First-principles data

compound & space group & system & functional & remark & result & expt. \\
\hline
TaNb$_3$V$_2$N$_6$ & P3m1, trigonal & -0.75% biaxial strain in the (0001) plane & r2SCAN meta-GGA & - & volume 10.0 Å³ per atom & - \\
FeO$_{3}$Tl & R-3c, no. 167 & FM ordering & rVV10 & - & density of states within about 0.2 eV of the Fermi level 0.522 states/eV per atom; spin polarisation near the Fermi level -47.46 %; largest spin moment on one atom 2.630 μB & - \\
ordered Ta$_{0.5}$Nb$_{0.5}$P & P3m1, trigonal & - & MACE-MPA-0 (machine-learned potential) & - & formation energy -0.62 eV per atom & - \\
rock-salt LiCl & Fm-3m, cubic & +2% biaxial strain in the (110) plane & DFT-LDA & - & volume 15.7 Å³ per atom & unstrained LiCl (Fm-3m): volume = 17.00 Å³/atom (diffraction) \\
ordered Sn$_{0.5}$Ge$_{2.5}$N$_4$ & R-3m, rhombohedral & +1% uniaxial strain along [1-100] & DFT (PBE) & - & energy relative to the unstrained cell 1.110 meV/atom; uniaxial stress, positive in tension 3.450 GPa & - \\
SnMoTe$_4$ & P3m1, trigonal & at 4 GPa & rev-vdW-DF2 & - & density of states within about 0.2 eV of the Fermi level 0.636 states/eV per atom & - \\
Ru2CoNiSi8 & R3m & - & r2SCAN meta-GGA & doubtful: it includes the strain energy of another functional's geometry & formation energy -0.34 eV per atom & - \\
Hf2Sn2S3Se5 & - & sheet & r2SCAN meta-GGA & - & theoretical band gap 1.16 eV & - \\
AuIn2Sn2 & Aea2 & +3% biaxial strain in the (001) plane & MACE-MPA-0 (machine-learned potential) & - & energy relative to the unstrained cell 5.940 meV/atom; mean in-plane stress, positive in tension 1.173 GPa & - \\
LiSbO2 & P4mm & -0.8% uniaxial strain along [110] & DFT-LDA & - & theoretical band gap 1.35 eV & - \\
YSc2InN4 & P2/m & - & PET-MAD-S 1.6 (machine-learned potential) & - & bulk modulus 176 GPa & - \\
TmNi₂As₂ & P3₂21, no. 154 & - & DFT (PBE) & - & formation energy -0.58 eV per atom & - \\
AgKBr2 & P4/mmm & - & HSE06@PBE & - & theoretical smallest direct gap 1.853 eV & - \\
orthorhombic Sr$_2$Si & Pnma, orthorhombic & - & PBE+D3(BJ) & - & theoretical band gap 0.35 eV & - \\
Nb$_2$S$_5$ & I4/mmm, tetragonal & - & SevenNet-l3i5 (machine-learned potential) & - & shear modulus (Hill average) 8.61 GPa; Young's modulus (Hill average) 24.49 GPa; elastic constant C11 61.04 GPa; elastic constant C12 59.23 GPa; elastic constant C13 39.70 GPa; elastic constant C33 74.82 GPa & - \\
Sr2ZrRuO6 & P4/mmm & - & r²SCAN+rVV10 & not the ground state & spin polarisation near the Fermi level -89.36 % & - \\